As measured, NaNiO2 (C2/m) has a volume of 9.98 Å³/atom (diffraction).
Task: estimate the SevenNet-l3i5 (machine-learned potential) result for monoclinic NaNiO₂.
Answer: cell volume per atom 10.2 Å³/atom

In the lab, HfO2 (P21/c) shows a volume of 11.53 Å³/atom (diffraction).
Q: What does r2SCAN give for rutile HfO2 (P42/mnm)?
A: The cell volume per atom is 12.4 Å³/atom.

Q: What does SevenNet-l3i5 (machine-learned potential) give for monoclinic ordered Ga₀.₄Al₀.₆ (C2/m)?
A: The cell volume per atom is 17.4 Å³/atom.

When SiO2 (P3221) is measured, the volume is 12.54 Å³/atom (diffraction).
Q: What does PET-OMAD-S (machine-learned potential) give for low quartz (SiO₂)?
A: The cell volume per atom is 12.9 Å³/atom.

Task: estimate the LDA result for monoclinic SnSSe (Pm).
Answer: cell volume per atom 23.1 Å³/atom

Q: What does MACE-MPA-0+D3(BJ) (machine-learned potential) give for LiCrF4 (P2/m)?
A: The cell volume per atom is 11.3 Å³/atom.

Task: estimate the SevenNet-l3i5 (machine-learned potential) result for trigonal RuCo₂ (P-3m1) (remark: not the ground state).
Answer: cell volume per atom 12.1 Å³/atom

Task: estimate the PBE result for orthorhombic NaLi₂Ag₂F₅ (Imm2).
Answer: cell volume per atom 12.8 Å³/atom

As measured, InN (P63mc) has a volume of 15.39 Å³/atom (diffraction).
Task: estimate the PBEsol result for wurtzite InN (P63mc).
Answer: cell volume per atom 15.4 Å³/atom

Q: What does PET-OMat-S+D3(BJ) (machine-learned potential) give for trigonal K₂NaNb₃S₉ (P3m1)?
A: The cell volume per atom is 23.2 Å³/atom.

When Ag (Fm-3m) is measured, the volume is 17.06 Å³/atom (diffraction).
Q: What does PET-OMat-S (machine-learned potential) give for Ag (Fm-3m)?
A: The cell volume per atom is 17.9 Å³/atom.

Q: What does PET-OMat-S (machine-learned potential) give for trigonal ordered Na₀.₅Li₀.₅Se₀.₅S₀.₅ (P3m1)?
A: The cell volume per atom is 21.4 Å³/atom.

Task: estimate the rev-vdW-DF2 result for tetragonal ordered Sn₀.₅Ge₀.₅Se (P4/mmm).
Answer: cell volume per atom 24.9 Å³/atom

As measured, YAlO3 (P63/mmc) has a volume of 12.34 Å³/atom (diffraction).
Task: estimate the PBEsol result for cubic perovskite YAlO₃.
Answer: cell volume per atom 9.9 Å³/atom

Q: What does PBE give for monoclinic Zr₂TiMoSi₄ (Pm)?
A: The cell volume per atom is 16.2 Å³/atom.

Q: What does PBEsol give for cubic ordered V₆Cd₀.₅Hg₀.₅Ge (Fm-3)?
A: The cell volume per atom is 13.9 Å³/atom.

Q: What does PET-OMAD-S+D3(BJ) (machine-learned potential) give for Al3InAsSb3 (R3m)?
A: The cell volume per atom is 27.8 Å³/atom.

As measured, BaGa2As2 (P21/c) has a volume of 25.62 Å³/atom (200 K, diffraction).
Task: estimate the PET-MAD-S 1.6 (machine-learned potential) result for BaGa2As2 (P21/c).
Answer: cell volume per atom 25.9 Å³/atom

Task: estimate the PBE result for monoclinic ordered TaAs₀.₅P₀.₅ (Pc).
Answer: cell volume per atom 16.8 Å³/atom

Task: estimate the MACE-MPA-0 (machine-learned potential) result for trigonal Ba₂SrNb₃O₉ (P-3m1).
Answer: cell volume per atom 14.1 Å³/atom

Q: What does vdW-DF-cx give for 2H-WTe₂?
A: The cell volume per atom is 24.8 Å³/atom.

Task: estimate the PBE result for orthorhombic ZrTi₂N₃ (Immm).
Answer: cell volume per atom 10.5 Å³/atom

Task: estimate the r2SCAN result for cubic ordered Mg₂Si₀.₇₅Ge₀.₂₅ (Pm-3m).
Answer: cell volume per atom 21.2 Å³/atom

In experiments on NbCrN (P4/nmm), the volume is 11.36 Å³/atom (diffraction).
Task: estimate the PBEsol result for tetragonal NbCrN (P4/nmm).
Answer: cell volume per atom 10.9 Å³/atom